SrB2O4 (space group Cccm) was studied in DFT (PBEsol), where its mean atomic volume equals 10.7 Å^3/atom. As measured, SrB2O4 (Pbcn) has a volume of 12.26 Å³/atom (293 K, diffraction).
Within MEAM (force field), FeCoNi6 (space group Cmcm) (biaxial ε∥ = -0.5%, (010) plane) is found to have a mean atomic volume of 11.1 Å^3/atom.
EuSrTi2O6 (space group I-42m) (biaxial ε∥ = +1.5%, (001) plane) was studied in DFT (PBEsol), where its mean atomic volume equals 11.9 Å^3/atom.
Within r2SCAN meta-GGA, LaSH (space group P-6m2) is found to have a mean atomic volume of 18.3 Å^3/atom.
Within DFT (PBEsol), ZrTa4 (space group Fmmm) is found to have a mean atomic volume of 18.4 Å^3/atom.
Cu7Cd (space group Fm-3m) (pressure: 20 GPa) was studied in PET-MAD-S 1.6 (machine-learned potential), where its mean atomic volume equals 11.1 Å^3/atom.
Within PET-MAD-S 1.6 (machine-learned potential), wurtzite AlAs is found to have a mean atomic volume of 22.9 Å^3/atom. Experiment gives AlAs (F-43m) a volume of 22.67 Å³/atom (diffraction).
Within HSE06 hybrid DFT, La2Al2Pb3Ge (space group P3m1) is found to have a mean atomic volume of 28.4 Å^3/atom.
Within PET-OMAD-S (machine-learned potential), Hg4SrAs2 (space group R-3m) (uniaxial strain ∥ [11-20]: -1.6%) is found to have a mean atomic volume of 24.2 Å^3/atom.
Within r2SCAN+rVV10, PdSe2 (space group P63/mmc) is found to have a mean atomic volume of 21.0 Å^3/atom. In the lab, PdSe2 (Pbca) shows a volume of 21.20 Å³/atom (diffraction).
Within PET-OMAD-S (machine-learned potential), TiNb3S6Se2 (space group R-3m) is found to have a mean atomic volume of 19.1 Å^3/atom.
Within vdW-DF3-opt1, SiH4 (space group C2/c) is found to have a mean atomic volume of 11.7 Å^3/atom.
C8H12N4 (space group P-1) (uniaxial strain ∥ [001]: +1.2%) was studied in rVV10, where its mean atomic volume equals 9.3 Å^3/atom. When unstrained C8H12N4 (P-1) is measured, the volume is 9.86 Å³/atom (183 K, diffraction).
Cu7Ag (space group Fm-3m) was studied in r2SCAN+rVV10, where its mean atomic volume equals 12.1 Å^3/atom.
Within rVV10, C34H54Te2 (space group P-1) (remark: doubtful: the cell isn't fully relaxed) is found to have a mean atomic volume of 8.4 Å^3/atom.
YNiGe2 (space group Cmcm) was studied in r2SCAN meta-GGA, where its mean atomic volume equals 17.6 Å^3/atom.